DFT results

## Ni2AuCd (P4/mmm), under uniaxial strain of +0.5% in the [100] direction
PBEsol results
average volume per atom: 14.0 Å³/atom

## beta-PbO2, under uniaxial strain of -1.5% in the [100] direction
r²SCAN results
average volume per atom: 14.1 Å³/atom
measured: unstrained PbO2 (P42/mnm): volume = 13.87 Å³/atom (diffraction)

## MgZn2Se2Te (P3m1)
LAK results
average volume per atom: 26.9 Å³/atom

## Cu2CdSiO4 (C2/m)
SevenNet-l3i5 (machine-learned potential) results
average volume per atom: 12.1 Å³/atom

## MoNi3Al2 (P4/mmm)
PBEsol results
average volume per atom: 12.0 Å³/atom

## CaO2 (C2/c)
PET-OMAD-S (machine-learned potential) results
average volume per atom: 12.4 Å³/atom

## Ni2Bi (Fd-3m)
TPSS results
average volume per atom: 15.4 Å³/atom

## CaZn2Se3 (P3m1)
PBEsol results
average volume per atom: 25.8 Å³/atom

## Cs3KGaI5 (P1)
r²SCAN results
average volume per atom: 52.4 Å³/atom

## InGaS2 (Pmn21), under uniaxial strain of -0.8% in the [010] direction
PET-OMat-S (machine-learned potential) results
remark: doubtful: it relaxed to a cell whose proportions differ from the given one's by over 8%
average volume per atom: 25.6 Å³/atom

## inverse perovskite Sc3InN
optB88-vdW results
average volume per atom: 17.6 Å³/atom
measured: volume = 17.60 Å³/atom (diffraction)

## NbW5Mo2 (I4/mmm)
PET-OMAD-S (machine-learned potential) results
average volume per atom: 15.8 Å³/atom

## Ca3In2Sn (Cmmm)
r²SCAN results
average volume per atom: 28.3 Å³/atom

## InAl2P2As (I-4m2), under uniaxial strain of -1.2% in the [110] direction
GFN1-xTB (tight binding) results
average volume per atom: 22.8 Å³/atom

## Mg6HfO8 (Fm-3m)
HISS results
average volume per atom: 10.4 Å³/atom

## NbCoMo4 (Cmm2), +0.8% biaxial strain in the (001) plane
PET-MAD-S 1.6 (machine-learned potential) results
average volume per atom: 15.3 Å³/atom

## bcc Ta
AM05+SOC results
average volume per atom: 17.6 Å³/atom
measured: volume = 18.06 Å³/atom (diffraction)

## Sc3FeO (Pm-3m), (111) in-plane biaxial strain of -1%
SOGGA11 results
average volume per atom: 16.7 Å³/atom

## CaYS2 (P4/mmm)
r²SCAN results
average volume per atom: 21.8 Å³/atom

## AgCd2AlTe4 (I-42m), external pressure of 4.5 GPa
PET-MAD-S 1.6+D3(BJ) (machine-learned potential) results
average volume per atom: 29.7 Å³/atom

## Fe2Cu3 (I4/mmm)
EAM (force field) results
average volume per atom: 11.9 Å³/atom

## Sc6Si2GeSe3 (C2/m)
PET-OMat-S (machine-learned potential) results
average volume per atom: 20.8 Å³/atom

## RbLi2SbBr6 (R-3)
r²SCAN results
average volume per atom: 34.6 Å³/atom

## Hf2SnS3Se3 (R3)
rVV10 results
average volume per atom: 25.1 Å³/atom